Calculations on Al₂MoNbTi in No. 2 (ε_[001] = +1%, uniaxial) with r2SCAN meta-GGA yield a volume of 16.2 Å³/atom.

Calculations on AuNi₆Pt in No. 123 (biaxial ε∥ = -0.75%, (001) plane) with DFT (PBEsol) yield a volume of 11.8 Å³/atom.

With r2SCAN+SOC, we obtain for ordered La₂Ru₂Al₀.₅Ga₀.₅ in No. 5 a calculated band gap of 0.00 eV.

With SevenNet-0+D3(BJ) (machine-learned potential), we obtain for In2Ga3P5 in Cm (+2.4% uniaxial strain along [010]) a volume of 22.3 Å³/atom.

Calculations on AgIr₃Ti₈ in No. 123 (lattice fixed to that of Ti₈Co₃Ag) with DFT (PBEsol) yield a density of states within about 0.4 eV of the Fermi level of 0.504 states/eV per atom.

With DFT (PBEsol), we obtain for InNiF6 in R-3 (no spin) a density of states within about 0.4 eV of the Fermi level of 0.574 states/eV per atom and an energy relative to the ferromagnetic start of 204.4 meV per Ni atom.

Calculations on ordered Al₀.₅Ga₀.₅Te in No. 129 (biaxial ε∥ = -1%, (001) plane) with r2SCAN meta-GGA yield an energy relative to the unstrained cell of 1.784 meV/atom and a mean in-plane stress, positive in tension of -1.332 GPa.

Calculations on Zn₃BeTe₄ in No. 121 with PET-OMAD-S+D3(BJ) (machine-learned potential) yield a bulk modulus of 57 GPa.

With MACE-MPA-0 (machine-learned potential), we obtain for ScLaP₂ in No. 166 a volume of 22.8 Å³/atom.

With PET-OMAD-S (machine-learned potential), we obtain for Cu₂O in No. 227 a volume of 24.3 Å³/atom. In the lab, Cu2O (Pn-3m) shows a volume of 12.96 Å³/atom (diffraction).

With PBEsol+DMFT, we obtain for MoMnO₄ in No. 125 (remark: not the ground state) a calculated band gap of 2.75 eV.

With r2SCAN meta-GGA, we obtain for GeS₂ in No. 14 a mean electron effective mass of 1.18 m_e.

Calculations on WNbSe₄ in No. 6 with r2SCAN+D3(BJ) yield a bulk modulus of 51 GPa.

Calculations on La₂SiO₅ in No. 15 (biaxial ε∥ = +3%, (001) plane) with HSE06 hybrid DFT yield a mean electron effective mass of 0.65 m_e.

With rSCAN, we obtain for Sr2Ca2Sb2Se in I4/mmm a volume of 35.0 Å³/atom.

With HSE06 hybrid DFT, we obtain for NaCl-type ZnS (biaxial ε∥ = -0.8%, (001) plane) a calculated smallest direct gap of 3.381 eV. When unstrained ZnS (zincblende, F-43m) is measured, the band gap is 3.8 eV (direct).

Calculations on a 2D sheet of FeCl₃ with DFT (PBEsol) (remark: not the ground state) yield a calculated band gap of 0.29 eV.

With DFT (PBEsol), we obtain for Ni₄Nb₃ in No. 139 a density of states within about 0.2 eV of the Fermi level of 0.703 states/eV per atom.

Calculations on Sn₃Cu₂Ag₄Au₃ in No. 156 with DFT (PBEsol) yield a density of states within about 0.4 eV of the Fermi level of 0.342 states/eV per atom.

Calculations on Ga₂PdPt₃Y₂ in No. 156 with rev-vdW-DF2 yield a density of states within about 0.2 eV of the Fermi level of 0.494 states/eV per atom.

With PET-MAD-S 1.6+D3(BJ) (machine-learned potential), we obtain for In3PAsSb in Pm a formation energy of -0.28 eV/atom.

With rev-vdW-DF2, we obtain for SrMnCl4 in P2/m (spins up-up-down) a mean distance to the nearest neighbour of 2.611 Å.

With HSE06 hybrid DFT, we obtain for Au₅Si₃ in No. 123 a density of states within about 0.2 eV of the Fermi level of 0.337 states/eV per atom.

Calculations on PbBi2S4 in R-3m (-3% biaxial strain in the (0001) plane) with vdW-DF-C09 yield a volume of 25.0 Å³/atom. Experimentally, unstrained PbBi2S4 (Pnma) has a volume of 25.03 Å³/atom (diffraction).

Calculations on Fe₃Ta₂Zr in No. 123 (biaxial ε∥ = +1.2%, (001) plane) with DFT (PBEsol) yield a lattice constant a of 3.078 Å, a lattice constant c of 9.197 Å, a density of 11.83 g/cm³, a mean distance to the nearest neighbour of 2.628 Å, a shortest distance from Fe to its first shell of neighbours of 2.591 Å and a longest distance from Fe to its first shell of neighbours of 3.078 Å.

With DFT (PBEsol), we obtain for CdRuBa₂O₆ in No. 225 a bulk modulus of 131 GPa.

Calculations on NiV₃N in No. 221 with DFT (PBEsol) yield a formation energy of -0.63 eV/atom.

With HSE12s, we obtain for Sn₂Au₃Co₃ in No. 6 (ε_[010] = +2%, uniaxial) a density of states within about 0.4 eV of the Fermi level of 0.247 states/eV per atom and a largest spin moment on one atom of 1.984 μB.

With optB86b-vdW, we obtain for Cu₄La₂P₃ in No. 119 (remark: doubtful: it includes the strain energy of another functional's geometry) a formation energy of -0.70 eV/atom.

Calculations on Mn₇SrO₁₂ in No. 204 (biaxial ε∥ = -3%, (001) plane) with r2SCAN meta-GGA (remark: doubtful: two programs disagree under PBEsol) yield a density of states within about 0.4 eV of the Fermi level of 0.149 states/eV per atom.

Calculations on InBa in No. 221 with r2SCAN meta-GGA yield a volume of 38.8 Å³/atom.

With r2SCAN meta-GGA, we obtain for Ba2SH2 in I4/mmm a volume of 22.8 Å³/atom.